Calculated properties

HSEsol run on ScCl3 (scandium trichloride) [R-3] finished: volume = 28 A^3/atom; vs experiment: volume = 26.11 Å³/atom (293 K, diffraction)
PBE+D3 run on LaB6 (lanthanum hexaboride) [Pm-3m] finished: volume = 10 A^3/atom; vs experiment: volume = 10.26 Å³/atom (diffraction)